cubic ScPt₂Pb in Fm-3m, No. 225 was studied in SevenNet-l3i5 (machine-learned potential) (remark: without LO-TO splitting), where its highest-frequency Γ mode without LO–TO splitting equals 145 cm⁻¹.
Cs2LiMoF6 in Fm-3m was studied in GGA-PBEsol (remark: without LO-TO splitting), where its highest-frequency Γ mode without LO–TO splitting equals 485 cm⁻¹.
tetragonal RuCu₈ in I4/mmm, No. 139 was studied in r²SCAN (remark: without LO-TO splitting), where its highest-frequency Γ mode without LO–TO splitting equals 235 cm⁻¹.
Within MACE-MPA-0 (machine-learned potential), orthorhombic PdP₂O₆ in Pmna, No. 53 (remark: without LO-TO splitting) is found to have a highest-frequency Γ mode without LO–TO splitting of 1114 cm⁻¹.
cubic ScZrRuPt in F-43m, No. 216 ((001)-plane biaxial strain: +2%, cell clamped out of plane) was studied in r²SCAN (remark: without LO-TO splitting), where its highest-frequency Γ mode without LO–TO splitting equals 238 cm⁻¹.
Within GGA-PBEsol, rhombohedral RbRhTe₂ in R-3m, No. 166 (remark: without LO-TO splitting) is found to have a highest-frequency Γ mode without LO–TO splitting of 199 cm⁻¹.
monoclinic BeCdSn₂SbAs₃ in Cm, No. 8 (-2.4% (001) biaxial strain) was studied in SevenNet-0 (machine-learned potential) (remark: without LO-TO splitting), where its highest-frequency Γ mode without LO–TO splitting equals 430 cm⁻¹.
orthorhombic InGaO₃ in Pcca, No. 54 (in the BiGaO₃ lattice) was studied in r²SCAN (remark: without LO-TO splitting), where its highest-frequency Γ mode without LO–TO splitting equals 660 cm⁻¹.
Within GGA-PBEsol, rhombohedral LiCdP in R-3m, No. 166 (remark: without LO-TO splitting) is found to have a highest-frequency Γ mode without LO–TO splitting of 351 cm⁻¹.
monoclinic PtSSe in C2/m, No. 12 (+2.4% (100) biaxial strain) was studied in rVV10 (remark: without LO-TO splitting), where its highest-frequency Γ mode without LO–TO splitting equals 298 cm⁻¹.
Within r²SCAN, cubic LiMgPtAs in F-43m, No. 216 (remark: without LO-TO splitting) is found to have a highest-frequency Γ mode without LO–TO splitting of 336 cm⁻¹.
Within DFT-LDA, Ir3Au in R-3m (+2% biaxial strain in the (0001) plane) (remark: without LO-TO splitting) is found to have a highest-frequency Γ mode without LO–TO splitting of 209 cm⁻¹.
orthorhombic BaO₂ in Immm, No. 71 was studied in MACE-MPA-0 (machine-learned potential) (remark: without LO-TO splitting), where its highest-frequency Γ mode without LO–TO splitting equals 858 cm⁻¹. When BaO2 (I4/mmm) is measured, the highest zone-centre phonon is 843 cm⁻¹ (powder, Raman).
Within PET-MAD-S 1.6+D3(BJ) (machine-learned potential), trigonal IrTeBr in P3m1, No. 156 (remark: without LO-TO splitting) is found to have a highest-frequency Γ mode without LO–TO splitting of 223 cm⁻¹.
Within r²SCAN, trigonal K₂CuIrH₆ in P-3m1, No. 164 (+1% (0001) biaxial strain) (remark: without LO-TO splitting) is found to have a highest-frequency Γ mode without LO–TO splitting of 1968 cm⁻¹.
Within PET-OMat-S (machine-learned potential), cubic HfAuNiZn in F-43m, No. 216 (remark: without LO-TO splitting) is found to have a highest-frequency Γ mode without LO–TO splitting of 148 cm⁻¹.
Within DFT-LDA, monoclinic Pb₂Zn₂STe₂Se in Pm, No. 6 (remark: without LO-TO splitting) is found to have a highest-frequency Γ mode without LO–TO splitting of 290 cm⁻¹.
rhombohedral In₅PSb₄ in R3m, No. 160 was studied in GGA-PBEsol (remark: without LO-TO splitting), where its highest-frequency Γ mode without LO–TO splitting equals 291 cm⁻¹.
Ir2B3 in P63/mmc was studied in r²SCAN (remark: without LO-TO splitting), where its highest-frequency Γ mode without LO–TO splitting equals 665 cm⁻¹.
tetragonal CaNiCN in P4/nmm, No. 129 was studied in GGA-PBEsol (remark: without LO-TO splitting), where its highest-frequency Γ mode without LO–TO splitting equals 1350 cm⁻¹.
Within GGA-PBEsol, orthorhombic Fe₂BiSbO₈ in Immm, No. 71 (uniaxial [100] strain of +0.8%) (remark: without LO-TO splitting) is found to have a highest-frequency Γ mode without LO–TO splitting of 685 cm⁻¹.
Within optB88-vdW, monoclinic MgZnPb₂Br₈ in C2/m, No. 12 (uniaxial [010] strain of -4.5%) (remark: without LO-TO splitting) is found to have a highest-frequency Γ mode without LO–TO splitting of 265 cm⁻¹.
cubic Au₃Cu in Pm-3m, No. 221 (applied [110]–[001] shear of +1.2%) was studied in PET-OMat-S (machine-learned potential) (remark: without LO-TO splitting), where its highest-frequency Γ mode without LO–TO splitting equals 154 cm⁻¹.
Within GGA-PBEsol, CdTl4Sb4Te in R3m (remark: without LO-TO splitting) is found to have a highest-frequency Γ mode without LO–TO splitting of 154 cm⁻¹.